DFT results

GGA-PBEsol run on monoclinic CuInW₂O₈ (P2), uniaxially strained by +1% along [001] (remark: doubtful) finished: mean electron mass = 2.02 m_e
GGA-PBEsol run on tetragonal ordered SnSe₀.₅Te₀.₅ (P4/mmm), cell parameters taken from Pb₂SeTe finished: mean distance to the nearest neighbour = 3.143 Å, mean distance from the Sn site to its 6 nearest neighbours = 3.144 Å
rev-vdW-DF2 run on tetragonal ordered Mg₀.₅Cd₀.₅O (P4/nmm) finished: hole mass (harmonic mean over directions) = 0.785 m_e, shear modulus (Hill average) = 65.35 GPa, Young's modulus (Hill average) = 169.9 GPa, Poisson's ratio (Hill average) = 0.300
r²SCAN run on Y2InN3 (P-3m1) finished: volume = 14 Å³/atom
LDA run on tetragonal CoCu₂Sn (P4/mmm) (remark: doubtful: it includes the strain energy of another functional's geometry) finished: energy of formation = 0.1 eV/atom
GGA-PBE run on ferroelectric LiNbO₃ (R3c) finished: volume = 11 Å³/atom; vs expt.: volume 10.62 Å³/atom (diffraction)
GGA-PBE run on hexagonal ordered Sn₀.₅Ge₀.₅ (P6₃mc), uniaxially strained by +1.6% along [112̄0] finished: lowest optical phonon at the zone centre (negative if imaginary) = 37.27 cm⁻¹
GGA-PBEsol run on tetragonal Al₃Cu (I4/mmm) finished: density of states at the Fermi level = 0.345 states/eV per atom, mean Fermi velocity = 12.69 10⁵ m/s
PET-OMat-S (machine-learned potential) run on tetragonal Cs₆CoZnCl₁₀ (I4̄2m) finished: volume = 37 Å³/atom
r²SCAN run on K4AgAuBi2 (C2/m), -0.5% biaxial strain in the (100) plane finished: mean electron mass = 0.28 m_e
GGA-PBEsol run on orthorhombic Ta₂Nb₄AsP₅ (Imm2), uniaxially strained by +3% along [001] finished: energy relative to the unstrained cell = 8.086 meV/atom, uniaxial stress, positive in tension = 5.670 GPa
r²SCAN+D3(BJ) run on monoclinic ordered TiSSe₀.₂₅Te₀.₇₅ (Pm) finished: density of states within about 0.4 eV of the Fermi level = 0.415 states/eV per atom
GGA-PBE run on cubic Li₃SrScTe₄ (P4̄3m) finished: density = 3.550 g/cm³, mean distance to the nearest neighbour = 2.888 Å, lattice constant a = 6.771 Å, mean distance from the Sc site to its 4 nearest neighbours = 2.796 Å
PET-OMat-S (machine-learned potential) run on monoclinic Pt₃Hg₃Mg₂ (Pm) finished: bulk modulus = 45 GPa
PBE0 run on monoclinic ordered Zn₃Ga₀.₅Al₁.₅O₆ (Cm) finished: calculated smallest direct gap = 3.928 eV
PW91 run on orthorhombic Zn₃CTe (Pmmm) finished: density of states within about 0.2 eV of the Fermi level = 0.205 states/eV per atom
PET-OMAD-S (machine-learned potential) run on rhombohedral ordered Zn₃P₀.₅As₁.₅ (R3̄m) finished: shear modulus (Hill average) = 19.71 GPa, Young's modulus (Hill average) = 54.17 GPa, elastic constant C11 = 98.80 GPa, elastic constant C12 = 61.39 GPa, elastic constant C13 = 52.63 GPa, elastic constant C33 = 114.5 GPa
GGA-PBE run on Ba3Sc2S6 (I4/mmm) finished: hole mass (harmonic mean over directions) = 0.621 m_e, shear modulus (Hill average) = 23.70 GPa, Young's modulus (Hill average) = 61.02 GPa, elastic constant C11 = 83.06 GPa, elastic constant C12 = 43.27 GPa
LDA run on TaZrSe4 (P-3m1) (remark: doubtful: it includes the strain energy of another functional's geometry) finished: energy of formation = -1.0 eV/atom
GGA-PBEsol run on hexagonal ScIn₂AlO₆ (P6̄m2), cell parameters taken from ScGa₂AlO₆ finished: mean electron mass = 0.31 m_e
GGA-PBEsol run on monoclinic PtPdNi₂Ge₄ (Pm), -3.6% [010] uniaxial strain, lateral dimensions fixed finished: density of states within about 0.2 eV of the Fermi level = 0.316 states/eV per atom, uniaxial stress, positive in tension = -7.719 GPa
PET-OMat-S (machine-learned potential) run on rhombohedral InBP₂ (R3m) (remark: without LO-TO splitting) finished: top optical phonon = 703 cm-1
r²SCAN run on monoclinic ordered PtGe₀.₂₅Si₀.₇₅ (Pm) (remark: doubtful: it includes the strain energy of another functional's geometry) finished: energy of formation = -0.6 eV/atom
rev-vdW-DF2 run on rhombohedral ReSTe (R3m), (0001) in-plane biaxial strain of -1% finished: density of states within about 0.2 eV of the Fermi level = 0.783 states/eV per atom, mean Fermi velocity = 3.032 10⁵ m/s
MACE-MPA-0 (machine-learned potential) run on α-NiS (P6₃/mmc), initial space group P3̄m1 finished: volume = 13 Å³/atom; vs expt.: volume 13.71 Å³/atom (300 K, diffraction)
HSE06@PBE run on rhombohedral BaAl₂HfO₆ (R32) finished: calculated band gap = 4.9 eV
PET-OMat-S (machine-learned potential) run on Fe3Ge (Pm-3m), -1% uniaxial strain along [110] finished: volume = 12 Å³/atom; vs expt.: unstrained Fe3Ge (P63/mmc): volume 12.21 Å³/atom (diffraction)
GGA-PBEsol run on Pt6Si5 (P21/m), -1% uniaxial strain along [010] finished: density of states within about 0.4 eV of the Fermi level = 0.163 states/eV per atom, energy relative to the unstrained cell = 0.604 meV/atom, uniaxial stress, positive in tension = -1.383 GPa
PET-OMat-S+D3(BJ) (machine-learned potential) run on trigonal Pb₂CaI₆ (P3m1), (0001) in-plane biaxial strain of +0.75% finished: energy relative to the unstrained cell = 0.399 meV/atom, mean in-plane stress, positive in tension = 0.204 GPa
GGA-PBEsol run on NbW3S8, sheet finished: lattice constant a = 3.195 Å, lattice constant b = 11.08 Å, mean distance to the nearest neighbour = 2.402 Å, height between the outermost atoms = 3.131 Å
HSE06@PBE run on Na2SnWO6 (R-3), +1.5% biaxial strain in the (0001) plane, other dimensions held finished: calculated band gap = 4.5 eV
PBE+D3(BJ) run on Li3Cd (Fm-3m) finished: volume = 17 Å³/atom